Simulation summary

1. FePS3 in C2/m, No. 12: optB88-vdW (remark: not the ground state) calculated lowest direct band-gap energy E_dir 0.241 eV
2. HfO2 in Pca21, -2% uniaxial strain along [100]: HSE06@PBE calculated lowest direct band-gap energy E_dir 6.561 eV; vs lab value: unstrained HfO2 (phase not stated): smallest direct gap 5.9 eV
3. rhombohedral BaTiO3, under biaxial strain of +1% in the (0001) plane: PBE0 calculated lowest direct band-gap energy E_dir 5.315 eV; vs lab value: unstrained BaTiO3 (tetragonal, P4mm): smallest direct gap 3.05 eV (single crystal, 298 K, from k^2 extrapolation, optical absorption edge)
4. BaPbTi2O6 in Fm-3m, No. 225: GLLB-SC calculated lowest direct band-gap energy E_dir 3.597 eV
5. SrBi2O4, sheet, +0.75% biaxial strain in its plane: DFT (PBE) calculated lowest direct band-gap energy E_dir 2.951 eV
6. GaB3N2As2 in Pmm2, No. 25, at 6 gigapascals: PBE0@PBE calculated lowest direct band-gap energy E_dir 2.318 eV
7. ScAlO3 in R-3c, No. 167, at 15 gigapascals: DFT (r2SCAN) calculated lowest direct band-gap energy E_dir 4.618 eV
8. In5AlP4As2 in P3m1, No. 156, (0001)-plane biaxial strain: -3%, cell clamped out of plane: HSE06@PBE calculated lowest direct band-gap energy E_dir 1.288 eV
9. KBiF6 in P4_2/mcm, No. 132: WC calculated lowest direct band-gap energy E_dir 2.356 eV
10. rock-salt KBr: hybrid DFT (HSE06) calculated lowest direct band-gap energy E_dir 5.722 eV; vs lab value: band gap 7.6 eV
11. ordered W0.5Mo0.5Se2 in P-6m2, No. 187, under biaxial strain of +2% in the (0001) plane: GLLB-SC calculated lowest direct band-gap energy E_dir 1.387 eV; vs lab value: unstrained W0.5Mo0.5Se2 (alloy, P63/mmc): smallest direct gap 1.6 eV (80 K, reflectance)
12. Mg2SnBr6, sheet: DFT (PBE) calculated lowest direct band-gap energy E_dir 3.231 eV